We ran SOGGA on Fe3Co2 (space group Fmmm) and found that its volume is 11 Å³/atom.

When GaBAs₂ (space group P4̄m2) is calculated with r2SCAN, the volume is 18 Å³/atom.

When PbZn₄Se₃Te₂ (space group R3m) is calculated with r2SCAN+rVV10, the volume is 27 Å³/atom.

When phi-AgIn2 (space group I4/mcm) (at 0.5 GPa) is calculated with HISS, the volume is 22 Å³/atom. In experiments on AgIn2 (I4/mcm) at ambient pressure, the volume is 22.17 Å³/atom (diffraction).

When HfTaPt₁₀ (space group C2/m) is calculated with HSE06, the volume is 16 Å³/atom.

When Hf₂AlSi₂ (space group Immm) (+0.8% biaxial strain in the (010) plane) is calculated with PBEsol, the volume is 17 Å³/atom.

We ran PET-OMat-S (machine-learned potential) on MgCd₄SeTe₄ (space group Imm2) and found that its volume is 34 Å³/atom.

When MgCo₃Mn₆O₁₆ (space group P3m1) is calculated with BEEF-vdW (remark: not the ground state), the volume is 10 Å³/atom.

We ran WC on PdCuSb₂ (space group P3̄m1) and found that its volume is 20 Å³/atom.

When rock-salt magnesium telluride is calculated with HSE06, the volume is 26 Å³/atom. Measurements on MgTe (P63mc) find a volume of 33.00 Å³/atom (diffraction).

We ran MS-B86bl on HgZn₃STe₃ (space group P3m1) and found that its volume is 28 Å³/atom.

When vanadium(II) sulfide (space group P6̄m2) is calculated with PBEsol, the volume is 13 Å³/atom. When VS (P63/mmc) is measured, the volume is 14.21 Å³/atom (diffraction).

When RhPdNi2Ge2 (space group P4mm) is calculated with HSE06, the volume is 13 Å³/atom.

When CdZnS₂ (space group P3m1) (+2% biaxial strain in the (0001) plane) is calculated with MACE-MPA-0 (machine-learned potential), the volume is 24 Å³/atom.

When Ba3Al2WO9 (space group P-3m1) is calculated with PET-OMat-S+D3(BJ) (machine-learned potential), the volume is 13 Å³/atom.

When Ga₂S₂Te (space group Cc) (+1.5% uniaxial strain along [100]) is calculated with r2SCAN, the volume is 26 Å³/atom.